Simulation summary

DFT-HSE06 gives a free-standing 2D crystal of BiSbSTe$_{2}$ a calculated max. energy gap near E$_{F}$ of 1.187 eV and a calculated electronic gap between occupied and empty levels of 1.187 eV.
DFT-PBEsol predicts that a neutral K-on-Sb antisite defect in K$_{2}$SbNbO$_{6}$ (Pmm2) (40-atom cell) (remark: doubtful: the moment doesn't fit the electron count, so bands are partly filled on this k-mesh) has a calculated max. energy gap near E$_{F}$ of 1.561 eV and a calculated electronic gap between occupied and empty levels of 0.000 eV.
DFT (LDA) predicts that N substituting for O (next to 3 Mg and 3 Zn) in ordered Mg$_{0.5}$Zn$_{0.5}$O (R$\bar{3}$m) (1 in 16) has a calculated max. energy gap near E$_{F}$ of 1.392 eV and a calculated electronic gap between occupied and empty levels of 0.000 eV. Experimentally, Mg0.5Zn0.5O (alloy) has a band gap of 4.5 eV (film, metastable solid solution).
HSE06@PBE gives CsKPtCl3Br3 (R3m) a calculated max. energy gap near E$_{F}$ of 2.754 eV and a calculated electronic gap between occupied and empty levels of 2.754 eV.
DFT-PBE predicts that a neutral O vacancy (site 1 of 6) in MgCd$_{2}$Zn$_{3}$O$_{6}$ (Cm) (36-atom cell) has a calculated max. energy gap near E$_{F}$ of 1.454 eV and a calculated electronic gap between occupied and empty levels of 1.454 eV.
DFT-PBE predicts that Ge substituting for As in OsPAs (Pmn2$_{1}$) (1 in 8) has a calculated max. energy gap near E$_{F}$ of 0.593 eV and a calculated electronic gap between occupied and empty levels of 0.000 eV.
HSE06@PBE gives Ba$_{3}$AlAs$_{3}$ (Cmce) a calculated max. energy gap near E$_{F}$ of 1.276 eV and a calculated electronic gap between occupied and empty levels of 1.276 eV.
DFT (LDA) predicts that a neutral Mo vacancy in molybdenite (molybdenum disulfide) (P6$_{3}$/mmc) (24-atom cell) has a calculated max. energy gap near E$_{F}$ of 0.232 eV and a calculated electronic gap between occupied and empty levels of 0.000 eV.
PBE+U gives a neutral Pb-on-Ti antisite defect in tetragonal lead titanate (P4mm) (30-atom cell) a calculated max. energy gap near E$_{F}$ of 1.798 eV and a calculated electronic gap between occupied and empty levels of 1.798 eV.
DFT-PBEsol gives InGaAlN3 (P3m1) a calculated max. energy gap near E$_{F}$ of 0.757 eV and a calculated electronic gap between occupied and empty levels of 0.757 eV.
DFT (LDA) predicts that Sb substituting for Sn in 2H-tin disulfide (P$\bar{3}$m1) (1 in 9) (remark: doubtful) has a calculated max. energy gap near E$_{F}$ of 0.242 eV. Experimentally, undoped SnS2 (hexagonal, P-3m1) has a band gap of 2.3 eV.
HSE06@PBE gives a neutral S vacancy (next to 3 Cd and 1 Mg) in ordered Mg$_{0.25}$Cd$_{0.5}$Zn$_{0.25}$S (Pm) (32-atom cell) a calculated max. energy gap near E$_{F}$ of 2.906 eV and a calculated electronic gap between occupied and empty levels of 2.906 eV.
PBE0 gives Cd substituting for Sc in ScSbO$_{4}$ (I$\bar{4}$) (1 in 8) a calculated max. energy gap near E$_{F}$ of 4.122 eV, a calculated electronic gap between occupied and empty levels of 1.521 eV, a total magnetic moment per cell of 1 Bohr magnetons and a largest local magnetic moment (spin contribution) of 0.193 Bohr magnetons.
DFT-PBE gives sodium sulfate-V a calculated max. energy gap near E$_{F}$ of 5.487 eV and a calculated electronic gap between occupied and empty levels of 5.487 eV.
PBEsol0 predicts that a neutral Mg vacancy in MgCaO$_{2}$ (R$\bar{3}$m) (28-atom cell) has a calculated max. energy gap near E$_{F}$ of 5.459 eV, a calculated electronic gap between occupied and empty levels of 0.000 eV, a total magnetic moment per cell of 2 Bohr magnetons and a largest local magnetic moment (spin contribution) of 0.257 Bohr magnetons.
BLYP gives ordered SnS$_{1.25}$Se$_{0.75}$ (R3m) a calculated max. energy gap near E$_{F}$ of 0.678 eV and a calculated electronic gap between occupied and empty levels of 0.678 eV. Measurements on SnS1.25Se0.75 (alloy, P-3m1) find an optical gap of 1.71 eV (300 K, piezoreflectance).
mBJ predicts that C substituting for N in wurtzite AlN (P63mc) (1 in 18) has a calculated max. energy gap near E$_{F}$ of 3.030 eV and a calculated electronic gap between occupied and empty levels of 1.778 eV. In experiments on undoped AlN (wurtzite, P63mc), the band gap is 6.02 eV (298 K).
HSE06@PBE predicts that N substituting for O (site 4 of 8) in Ta3NbO10 (Cm) (5% N) (remark: doubtful) has a calculated max. energy gap near E$_{F}$ of 2.175 eV.
DFT-HSE06 gives a neutral O interstitial in Na3Ag3O2I2 (P-4m2) (30-atom cell) a calculated max. energy gap near E$_{F}$ of 1.637 eV and a calculated electronic gap between occupied and empty levels of 1.637 eV.
HSEsol predicts that ordered GaSe$_{0.75}$S$_{0.25}$ (P3m1) has a calculated max. energy gap near E$_{F}$ of 1.669 eV and a calculated electronic gap between occupied and empty levels of 1.669 eV.
LDA+U predicts that neutral interstitial Li in lithium chromate (Li$_{2}$CrO$_{4}$) (Cmcm) (28-atom cell) has a calculated max. energy gap near E$_{F}$ of 1.997 eV and a calculated electronic gap between occupied and empty levels of 0.000 eV.
PW91 gives ordered W$_{0.5}$Mo$_{0.5}$S$_{1.5}$Se$_{0.5}$ (P3m1) a calculated max. energy gap near E$_{F}$ of 0.872 eV and a calculated electronic gap between occupied and empty levels of 0.872 eV.
revPBE+D3(BJ) gives potassium iodide (KI) (Pm$\bar{3}$m) a calculated max. energy gap near E$_{F}$ of 3.726 eV and a calculated electronic gap between occupied and empty levels of 3.726 eV. In experiments on KI (NaCl structure, Fm-3m), the band gap is 6.07 eV.
mBJ gives MgCd$_{2}$Se$_{3}$ (P3m1) a calculated max. energy gap near E$_{F}$ of 2.216 eV and a calculated electronic gap between occupied and empty levels of 2.216 eV.